Computed values

| formula | symmetry | system | experiment | functional | remark | result |
|---|---|---|---|---|---|---|
| Al8C3Si3 | Cm | (001)-plane biaxial strain: -1% | - | RPBE | - | calculated band gap 0.00 eV |
| Sc5PtSb3 | P6_3/mcm | (0001)-plane biaxial strain: -1.5% | - | PBE | - | lattice constant a 8.591 Å; lattice constant c 6.131 Å; density 6.655 g/cm³; mean distance to the nearest neighbour 2.871 Å; shortest distance from Sc to its first shell of neighbours 2.703 Å; longest distance from Sc to its first shell of neighbours 3.272 Å |
| YGe2SbTe5 | P3m1 | -0.75% biaxial strain in the (0001) plane | - | LDA | - | calculated band gap 0.53 eV |
| HfSi7C8 | P3m1 | - | - | PBE | - | lowest optical phonon at the zone centre (negative if imaginary) -28.06 cm⁻¹ |
| L12 Ni3Ge | - | - | a = 3.567 Å (Cu3Au type) | PBEsol | - | density 9.402 g/cm³; mean distance to the nearest neighbour 2.495 Å; lattice constant a 3.528 Å; mean distance from the Ni site to its 12 nearest neighbours 2.495 Å |
| TiC | Fm-3m | lattice fixed to that of VC | unstrained TiC (Fm-3m): shear modulus 186 GPa (single crystal, 298 K, carbon-deficient, C/Ti 0.91), Young's modulus 440 GPa, C11 513 GPa (single crystal, 298 K), C12 113 GPa; unstrained TiC (NaCl structure, Fm-3m): C44 175 GPa; unstrained TiC (face centered cubic, Fm-3m): Poisson's ratio 0.19 | MACE-MPA-0 (machine-learned potential) | - | shear modulus (Hill average) 266.5 GPa; Young's modulus (Hill average) 661.2 GPa; elastic constant C11 936.4 GPa; elastic constant C12 169.5 GPa; elastic constant C44 208.1 GPa; Poisson's ratio (Hill average) 0.241 |
| RbKS3 | Cmc2_1 | ε_[001] = +1.5%, uniaxial | - | PET-OMat-S (machine-learned potential) | - | energy relative to the unstrained cell 0.271 meV/atom; uniaxial stress, positive in tension 0.183 GPa |
| GeTi3C3Sn | Pmmm | - | - | r2SCAN | - | volume 12.8 Å³/atom |
| cubic BaCl2 | Fm-3m | +0.5% uniaxial strain along [001] | - | LDA | doubtful | mean electron mass 0.84 m_e |
| TaCo4Al | P-3m1 | ferromagnetic | - | PBEsol | - | volume 11.8 Å³/atom |
| NbCo4Ni3Si4 | Pm | - | - | PET-OMat-S (machine-learned potential) | - | energy of formation -0.42 eV/atom |
| PbSb2Te4 | R-3m | - | - | rev-vdW-DF2 | - | calculated band gap 0.16 eV |
| ordered Ge0.25Si0.75 | P-6m2 | (11-20)-plane biaxial strain: +1.5% | - | WC | - | calculated smallest direct gap 0.561 eV |
| Cd3Zn3S5Se | Cm | (001) in-plane biaxial strain of +1%, no out-of-plane cell relaxation | - | optB88-vdW | - | calculated smallest direct gap 1.407 eV |
| MoTe2 | - | ultrathin sheet, uniaxially strained in-plane by +0.8%, normal to a shortest lattice vector | - | LDA | - | electron affinity 3.98 eV |
| Mn3Sn | I4/mmm | - | Mn3Sn (phase not stated): ordered moment 3 μB (for Mn, approximate, non-collinear 120 degree order) | LDA | - | density of states within about 0.2 eV of the Fermi level 0.746 states/eV per atom; mean Fermi velocity 2.298 10⁵ m/s; spin polarisation near the Fermi level -57.16 %; largest spin moment on one atom 2.747 μB |
| TaW3 | Pm-3n | (110)-plane biaxial strain: +1% | - | PBEsol | - | volume 16.6 Å³/atom |
| ordered Cd0.5Hg0.5Se | P3m1 | - | - | Stillinger-Weber (force field) | - | elastic constant C44 22.24 GPa; Poisson's ratio (Hill average) 0.297; longitudinal speed of sound in a polycrystal 3.492 km/s; transverse speed of sound in a polycrystal 1.875 km/s; elastic Debye temperature 205.5 K |
| TaVH | Cm | - | - | optB88-vdW | - | volume 11.4 Å³/atom |
| ordered In0.5Ga0.5P0.5As0.5 | Pmm2 | (100) in-plane biaxial strain of +1%, no out-of-plane cell relaxation | - | PBE+D3(BJ) | - | energy relative to the unstrained cell 2.477 meV/atom; mean in-plane stress, positive in tension 1.582 GPa |
| As2Te | Cmce | pressure: 6 GPa | - | PET-OMat-S (machine-learned potential) | - | volume 22.6 Å³/atom |
| FeO | I-4m2 | - | - | PBE+U | - | net moment 0.00 μB/atom |
| NiAuSi4 | P4/mmm | pressure: 3 GPa | - | PET-OMat-S (machine-learned potential) | - | volume 15.6 Å³/atom |
| akimotoite (MgSiO3) | R-3 | - | formation enthalpy -1490 kJ/mol (ilmenite, 298 K) | PBE | - | energy of formation -2.72 eV/atom |
| LiTaO3 | R-3c | +2% uniaxial strain along [0001], other dimensions held | unstrained LiTaO3 (R3c): smallest direct gap 4.9 eV (298 K) | HSE06@PBE | doubtful: the step to a band edge, which was taken from another method's bands, may not hold here | calculated smallest direct gap 5.196 eV |
| MnFe2Ni | C2/m | (001) in-plane biaxial strain of +2%, no out-of-plane cell relaxation | - | PBEsol | doubtful | mean distance to the nearest neighbour 2.454 Å; shortest distance from Ni to its first shell of neighbours 2.459 Å; longest distance from Ni to its first shell of neighbours 2.502 Å |
| LaScO3 | P3m1 | on the lattice of LaLuO3 | unstrained LaScO3 (Pnma): static permittivity 30 (298 K) | PBEsol | - | static permittivity 26.7 |
| Pd6GeSi2 | P-62m | ε_[11-20] = +0.5%, uniaxial | - | LDA | - | density of states within about 0.2 eV of the Fermi level 0.230 states/eV per atom |
| GeS | - | ultrathin sheet, biaxially strained in plane by +1% | - | SevenNet-0 (machine-learned potential) | - | energy relative to the unstrained cell 1.001 meV/atom; mean in-plane stress, positive in tension 0.390 N/m |
| HfZrGe4Si2O16 | C2/m | -2.25% biaxial strain in the (001) plane, other dimensions held | - | PBE | - | calculated band gap 2.00 eV |
| Co6CuSn4 | R-3m | - | - | PBE | - | energy of formation 0.14 eV/atom |
| ordered Zn0.5Mg0.5 | P4/mmm | - | - | WC | without LO-TO splitting | top optical phonon 231 cm-1 |